Computed values

* Al2Ga2AsP3 (Fmm2, No. 42), +1% uniaxial strain along [010]: PBE+D4 mean atomic volume 21 A^3/atom
* Si3GeO8 (C2, No. 5): r2SCAN meta-GGA calculated VBM–CBM gap 5.5 eV
* cubic TiSrO3, +2.25% shear strain between [110] and [001]: GGA-PBEsol calculated lowest direct band-gap energy E_dir 2.066 eV [measured: unstrained TiSrO3 (perovskite, Pm-3m): smallest direct gap 3.75 eV (ellipsometry)]
* MoTaC2 (R-3m, No. 166), +3.6% biaxial strain in the (10-10) plane: DFT-LDA density of states at the Fermi level 0.465 states/eV per atom, ⟨v_F⟩ 5.994 10⁵ m/s
* ScGaN2 (R-3m): optB88-vdW mean atomic volume 11 A^3/atom
* hcp Li (P63/mmc): MEAM (force field) mean atomic volume 21 A^3/atom [measured: volume 21.34 Å³/atom (78 K, diffraction)]
* SnZn2SiO6 (R3, No. 146): rigid-ion Morse (force field) mean atomic volume 10 A^3/atom
* Mo5B2Si (I4/mcm): GGA-PBEsol electronic density of states near the Fermi level (within about 0.4 eV) 0.622 states/eV per atom
* Ti3HfSi4 (Pm, No. 6): GGA-PBEsol formation energy -0.8 eV atom⁻¹
* Ga2NAs (P-4m2, No. 115), +3.38% shear strain between [100] and [001]: DFT-LDA calculated VBM–CBM gap 0.0 eV
* CuPt-ordered InGaAs2 (R3m), +2% biaxial strain in the (0001) plane: GGA-PBEsol (remark: doubtful: the gap is so narrow that the bands may be crossed or inverted) calculated VBM–CBM gap 0.1 eV [measured: unstrained Ga0.5In0.5As (alloy, F-43m): band gap 0.81 eV]
* NbP (P-6m2), on the lattice of MoP: GGA-PBEsol electronic density of states near the Fermi level (within about 0.2 eV) 0.287 states/eV per atom, ⟨v_F⟩ 3.740 10⁵ m/s